HfZr5AuSn [Pmm2] by r2SCAN+SOC (remark: doubtful: it includes the strain energy of another functional's geometry) → Zr$_{6}$AuSn–Hf$_{6}$AuSn mixing energy (Pm$\bar{3}$ endmembers as reference) 1.737 meV per atom
InAlTe$_{3}$ [R32, No. 155] by r2SCAN → atomic volume 30 A^3/atom
Ge3Si [Pmma], +3% biaxial strain in the (010) plane by GFN1-xTB (tight binding) → atomic volume 25 A^3/atom
VRuCo$_{2}$ [P4/mmm, No. 123] by BLYP → electronic density of states near the Fermi level (within about 0.4 eV) 1.047 states/eV per atom
Pd2Si [Fm-3m] by r2SCAN+rVV10 → atomic volume 15 A^3/atom [experiment: Pd2Si (P-62m): volume = 13.94 Å³/atom (diffraction)]
potassium hexachlorostannate(IV) (K$_{2}$SnCl$_{6}$) [P$\bar{3}$m1, No. 164] by LDA (remark: doubtful: it relaxed to a cell whose proportions differ from the given one's by over 8%) → atomic volume 25 A^3/atom [experiment: K2SnCl6 (P4/mnc): volume = 27.61 Å³/atom (diffraction)]
Sn2PbSi [P3m1], at 4.5 GPa by r2SCAN+SOC → electronic density of states near the Fermi level (within about 0.2 eV) 0.158 states/eV per atom
vanadium(IV) sulfide (VS$_{2}$) [P6$_{3}$mc, No. 186] by LDA → electronic density of states near the Fermi level (within about 0.2 eV) 0.843 states/eV per atom, highest spin moment of any atom 0.000 μ_B
AgCuHgGeS$_{4}$ [I$\bar{4}$, No. 82] by PBEsol (remark: without LO-TO splitting) → highest phonon wavenumber at q = 0 (without LO–TO splitting) 361 cm⁻¹
CsKAg$_{2}$ZrS$_{4}$ [P2, No. 3], (010) plane strained biaxially by +1.2% by HSE06 → calculated direct band gap 3.464 eV
NbRu$_{4}$Zn$_{2}$Ge [P4/mmm, No. 123] by HSE06 → calculated bandgap 0.0 eV
HfZnBi [I4/mmm, No. 139] by PBEsol → electronic density of states near the Fermi level (within about 0.2 eV) 0.447 states/eV per atom
SrPbFeTaO6 [F-43m] by SCAN (remark: not the ground state) → atomic volume 13 A^3/atom
Ru$_{4}$ZrGe$_{3}$ [Im$\bar{3}$m, No. 229] by rev-vdW-DF2 → electronic density of states near the Fermi level (within about 0.4 eV) 0.374 states/eV per atom, RuGe–RuZr mixing energy (Pm$\bar{3}$m endmembers as reference) -32.95 meV per atom
HfAuAl [F-43m] by PBEsol → wavenumber of the lowest-lying optical phonon at the Brillouin zone centre (negative if imaginary) 163.1 cm⁻¹, Δn (n$_{e}$ − n$_{o}$) 0.000
Ga$_{3}$B$_{2}$NAs$_{4}$ [R3m, No. 160] by r2SCAN → atomic volume 17 A^3/atom